Computed values

When Fe1 Pt3 in C2/m is calculated with PBE, the density of electronic states g(E) within roughly 0.2 eV on either side of the Fermi level is 1.092 states/eV per atom, the average band velocity magnitude at E<sub>F</sub> is 3.375 10⁵ m/s, the spin polarisation in the vicinity of the Fermi level is -28.93 % and the maximum local spin moment is 3.120 μ_B. As measured, Fe1 Pt3 (Pm-3m) has an ordered moment of 3.3 μB (for Fe, neutron diffraction). We ran PBE on HfN in F-43m (+2% biaxial strain in the (110) plane, other dimensions held) and found that its density of electronic states g(E) within roughly 0.2 eV on either side of the Fermi level is 0.334 states/eV per atom and its average band velocity magnitude at E<sub>F</sub> is 7.281 10⁵ m/s. We ran LDA on Y2Pt2SiTe in R3m (remark: doubtful) and found that its density of electronic states g(E) within roughly 0.2 eV on either side of the Fermi level is 0.041 states/eV per atom. When C4 Hf3 Nb3 in P3m1 (at p = 2.5 GPa) is calculated with r²SCAN, the density of electronic states g(E) within roughly 0.2 eV on either side of the Fermi level is 0.427 states/eV per atom. We ran rev-vdW-DF2 on Pd1 Pt1 Se2 in R3m (at the lattice parameters of PdPtTe<sub>2</sub>) and found that its density of electronic states g(E) within roughly 0.2 eV on either side of the Fermi level is 0.638 states/eV per atom and its average band velocity magnitude at E<sub>F</sub> is 5.081 10⁵ m/s. When NiAs-type SnCu in P63/mmc (-1.5% uniaxial strain along [0001]) is calculated with PBE, the density of electronic states g(E) within roughly 0.2 eV on either side of the Fermi level is 0.323 states/eV per atom and the average band velocity magnitude at E<sub>F</sub> is 11.67 10⁵ m/s. When As3 Ca2 Cd3 in P4mm is calculated with PBE (remark: doubtful), the density of electronic states g(E) within roughly 0.2 eV on either side of the Fermi level is 0.353 states/eV per atom. We ran r²SCAN on ordered Sn<sub>0.5</sub>Si<sub>2.5</sub>C in Cm (biaxially strained by -3% in the (001) plane) and found that its density of electronic states g(E) within roughly 0.2 eV on either side of the Fermi level is 0.085 states/eV per atom and its average in-plane stress (tensile positive) is -7.850 GPa. When ordered Zr<sub>0.5</sub>Ti<sub>0.5</sub>N in R-3m is calculated with PBE, the density of electronic states g(E) within roughly 0.2 eV on either side of the Fermi level is 0.379 states/eV per atom. When C1 Ge1 Pb2 in P3m1 is calculated with LDA (remark: doubtful), the density of electronic states g(E) within roughly 0.2 eV on either side of the Fermi level is 0.335 states/eV per atom and the average band velocity magnitude at E<sub>F</sub> is 4.438 10⁵ m/s. When Ru2IrNi in Pmm2 is calculated with PBE, the density of electronic states g(E) within roughly 0.2 eV on either side of the Fermi level is 1.281 states/eV per atom and the average band velocity magnitude at E<sub>F</sub> is 2.952 10⁵ m/s. We ran PBEsol on ordered In<sub>0.2</sub>Ga<sub>0.8</sub>As<sub>0.2</sub>Sb<sub>0.8</sub> in R3m (biaxially strained by -1% in the (0001) plane) and found that its density of electronic states g(E) within roughly 0.2 eV on either side of the Fermi level is 0.059 states/eV per atom, its energy difference ΔE with respect to the unstrained lattice is 2.142 meV per atom and its average in-plane stress (tensile positive) is -1.121 GPa.